Calculated properties

Task: estimate the DFT-PBEsol result for monoclinic MnB$_4$ [P2$_1$/c, monoclinic].
Answer: bulk modulus 290 GPa
Experiment gives it a bulk modulus of 254 GPa (monoclinic, Peierls-distorted, synchrotron powder X-ray diffraction in diamond anvil cell).

Q: What does rev-vdW-DF2 give for Cs2CO3 [P21/c]?
A: The mean atomic volume is 21 A^3/atom.
Measurements on it find a volume of 21.21 Å³/atom (diffraction).

Q: What does HSEsol give for MgFe2O4 [Imma]?
A: The shear modulus of a randomly oriented polycrystal is 87.6 GPa, the polycrystalline Young's modulus E is 229 GPa and the effective isotropic Poisson ratio is 0.305.
Measurements on MgFe2O4 (alloy, Fd-3m) find a shear modulus of 80.1 GPa (ultrasonics at 300 MPa).

Task: estimate the BLYP result for wurtzite CdSe.
Answer: top Γ-point phonon frequency ν$_{max}$ with the long-range dipole-dipole (LO-TO) correction 178 cm-1
Measurements on it find a zone-centre LO phonon of 210 cm⁻¹ (hexagonal, 298 K).

Task: estimate the optB88-vdW result for hexagonal P$_4$O$_{10}$ [R3c, rhombohedral].
Answer: mean atomic volume 14 A^3/atom
Experimentally, it has a volume of 14.48 Å³/atom (diffraction).

Task: estimate the DFT-r2SCAN result for chalcopyrite LiInTe2 [I-42d].
Answer: a 6.496 Å and unit-cell edge length c 12.663 Å
When it is measured, a = 6.398, c = 12.46 Å.

Q: What does revTPSS give for tetragonal Ta$_5$Ge$_3$ [I4/mcm, tetragonal]?
A: The a is 6.593 Å and the unit-cell edge length c is 11.954 Å.
In experiments on it, a = 6.6, c = 12.01 Å (α, tetragonal).

Q: What does r2SCAN+D4 give for sphene (CaTiSiO$_5$) [C2/c, monoclinic]?
A: The mean atomic volume is 11 A^3/atom.
Experiment gives CaTiSiO5 (C2/c) a volume of 11.43 Å³/atom (diffraction).

Task: estimate the AM05 result for orthorhombic La$_3$CuO$_2$S$_3$ [Pnma, orthorhombic].
Answer: a 13.893 Å, lattice constant b 3.893 Å and unit-cell edge length c 12.392 Å
Experiment gives it a = 14.032, b = 3.934, c = 12.521 Å (diffraction, on the paper's own axes).

Q: What does BLYP give for orthorhombic CoNb$_2$O$_6$ [Pbcn, orthorhombic]?
A: The a is 14.337 Å, the lattice constant b is 5.858 Å and the unit-cell edge length c is 5.122 Å.
When CoNb2O6 (Pbcn) is measured, a = 14.148, b = 5.712, c = 5.045 Å (diffraction, on the paper's own axes).

Task: estimate the DFT-r2SCAN result for monoclinic K$_2$WO$_4$ [C2/m, monoclinic].
Answer: formation energy -2.4 eV/atom
When K2WO4 (C2/m) is measured, the formation enthalpy is -1580 kJ/mol, or -2.339 eV/atom (monoclinic).

Q: What does rev-vdW-DF2 give for lacunar spinel GaMo$_4$S$_8$ [F-43m, cubic]?
A: The mean atomic volume is 18 A^3/atom.
In the lab, it shows a volume of 17.77 Å³/atom (diffraction).

Q: What does CAM-B3LYP give for triclinic BaPd(IO$_3$)$_4$ [P1, triclinic] (using the r²SCAN-relaxed structure)?
A: The calculated E$_g$^dir is 7.24 eV.
In the lab, BaPd(IO3)4 (P1) shows a band gap of 1.97 eV (UV-vis diffuse reflectance).

Task: estimate the revPBE+D3 result for NaLiHSiB3O8 [P21/c].
Answer: mean atomic volume 10 A^3/atom
In the lab, it shows a volume of 9.90 Å³/atom (298 K, diffraction).

Task: estimate the RPBE result for TlBiS2 [R-3m].
Answer: calculated band-gap energy 0.8 eV
When it is measured, the band gap is 0.4 eV.

Q: What does MS2 give for α-MnAs [P63/mmc]?
A: The Mn spin moment is 3.25 μB and the As spin moment is 0.14 μB.
In the lab, it shows an ordered moment of 3.3 μB (for Mn, 4 K, neutron diffraction) and an ordered moment of 0.23 μB (NiAs type, for As, induced, antiparallel to Mn moment, neutron diffraction).